Calculated properties

When W2Ta2S3Te3Se2 [P3m1] is calculated with vdW-DF-cx, the density of states within about 0.4 eV of the Fermi level is 0.474 states/eV per atom. When SnGe3O8 [Immm] is calculated with HSE06, the computed widest gap near the Fermi level is 3.053 eV and the computed gap between filled and empty levels is 3.053 eV. When alumina (11-20) [R-3] (9.6 Å thick layer) is calculated with MACE-MPA-0 (machine-learned potential), the surface energy is 1.59 J/m². As measured, Al2O3 (phase not stated) has a mean surface energy of 0.9 J/m². When Al substituting for Ge (next to 4 Ge) in SiGe5C2 [P-42m] (1 in 20) is calculated with LDA, the density of states within about 0.4 eV of the Fermi level is 0.165 states/eV per atom. When sodium antimonite [C2/c] is calculated with PBEsol, the hole mass (harmonic mean over directions) is 0.855 m_e, the shear modulus (Hill average) is 23.35 GPa, the Young's modulus (Hill average) is 58.77 GPa, the Poisson's ratio (Hill average) is 0.258 and the longitudinal speed of sound in a polycrystal is 3.841 km/s. We ran PBEsol on the (100) surface of CoPtGeSi [Pmn21] (3.5 Å film) and found that its mean distance to the nearest neighbour is 2.313 Å, its distance between the film's outermost nuclei is 2.894 Å and its shortest distance between two atoms is 2.260 Å. When Cd5STe4 [R3m] is calculated with PET-OMat-S (machine-learned potential), the volume is 34.2 Å³ per atom. We ran revPBE on MoIr (10-10) [R-3m] (3.9 Å thick layer) and found that its work function is 4.11 eV. We ran PBE+D3 on AlGaAs2 [Cm] and found that its computed widest gap near the Fermi level is 0.915 eV and its computed gap between filled and empty levels is 0.915 eV. When β-Ge3N4 [P63/m] is calculated with PBEsol, the volume is 12.4 Å³ per atom. We ran PET-MAD-S 1.6 (machine-learned potential) on AlIn5PNAs3Sb [P1] and found that its longitudinal speed of sound in a polycrystal is 4.387 km/s, its transverse speed of sound in a polycrystal is 2.353 km/s and its elastic Debye temperature is 266.2 K. When W4SSe7 [Cm] is calculated with LDA, the computed band gap is 0.99 eV. We ran revTPSS on Ti substituting for Mn in MnB2 [P6/mmm] (1 in 8) and found that its density of states within about 0.4 eV of the Fermi level is 0.300 states/eV per atom, its spin polarisation near the Fermi level is -14.47 %, its net spin moment of the cell is 2.749 μB and its largest spin moment on one atom is 2.324 μB. When fcc cobalt (0 0 1) (7.0 Å thick layer) is calculated with PBE, the mean distance to the nearest neighbour is 2.439 Å, the distance between the film's outermost nuclei is 5.184 Å and the shortest distance between two atoms is 2.439 Å. When a two-dimensional crystal of Sn2Ge2SeS7 is calculated with PBE+D3(BJ) (remark: doubtful: it includes the strain energy of another functional's geometry), the energy of mixing from SnGeSe4 and SnGeS4 as such sheets is 1.365 meV/atom. We ran rev-vdW-DF2 on Sn2SiGe3 (11-20) [P3m1] (6.3 Å film with H-terminated surfaces) and found that its ionization potential is 4.83 eV. We ran PBEsol on t-zirconia and found that its volume is 11.1 Å³ per atom. When it is measured, the volume is 11.16 Å³/atom (diffraction). When Hf3ZrS8 [P2/m] is calculated with PBE+D3(BJ), the mean spacing of the layers is 5.747 Å. When Ge4SnSiN8 [Pm] is calculated with PBEsol, the density is 5.077 g/cm³, the mean distance to the nearest neighbour is 1.829 Å, the lattice constant a is 8.154 Å, the lattice constant b is 3.117 Å, the lattice constant c is 8.160 Å and the β of the conventional cell is 120.0 °. When cubic cesium lead bromide is calculated with PBE, the volume is 43.3 Å³ per atom. In experiments on it, the volume is 40.45 Å³/atom (diffraction). We ran vdW-DF-cx on a two-dimensional crystal of arsenic trisulfide and found that its electron affinity is 3.41 eV. When a (0 0 1) slab of sylvite (potassium chloride) (6.2 Å thick layer) is calculated with PBEsol, the ionization potential is 6.25 eV. In the lab, KCl (Fm-3m) shows an ionisation energy of 8.72 eV (photoelectric threshold). When Ge substituting for Ga in GaAlO3 [R32] (12.5% Ge) is calculated with PBE+D3(BJ), the net spin moment of the cell is 0.926 μB and the largest spin moment on one atom is 0.247 μB. We ran LDA on Al on the Si site (Al_{Si}) (site 2 of 2) in 4H-silicon carbide [P6_3mc] (1 of 16 replaced) (remark: doubtful: it includes the strain energy of another functional's geometry) and found that its substitution energy is 1.80 eV. When a two-dimensional crystal of Ge4Te3S is calculated with SCAN (remark: doubtful: it includes the strain energy of another functional's geometry), the energy of mixing from GeS and GeTe as such sheets is 22.11 meV/atom. When a neutral N vacancy (V_{N}) (next to 1 Ga and 3 In) in InGaAlN3 [Cm] (periodic cell with 36 atoms) is calculated with PBE, the mean outward shift of the defect site's first shell of neighbours is -0.121 Å and the largest shift of a host atom is 0.208 Å. We ran PBE on Si on the Ga site (Si_{Ga}) in rhombohedral lanthanum gallate (1 of 6 replaced) and found that its computed widest gap near the Fermi level is 2.920 eV and its computed gap between filled and empty levels is 0.000 eV. Experiment gives undoped LaGaO3 (Pnma) a band gap of 4.4 eV. We ran MACE-MPA-0 (machine-learned potential) on HfSnSi2O8 [Immm] and found that its bulk modulus is 226 GPa. When the (11-20) surface of GaAlSb2 [R3m] (8.8 Å film) is calculated with PBE, the electron affinity is 3.98 eV. When Y2SeTe2 [Amm2] is calculated with PBE, the volume is 36.2 Å³ per atom. We ran PBE on α-gallium (0 1 0) (11.7 Å thick layer) and found that its work function is 4.36 eV. In experiments on Ga (Cmce), the work function is 4.2 eV (metallic). When a neutral Sn-on-Si antisite in Sn2SiGeC4 [P-4m2] (32-atom cell, from the pure elements) is calculated with r2SCAN (remark: doubtful: it includes the strain energy of another functional's geometry), the defect formation energy is 2.02 eV.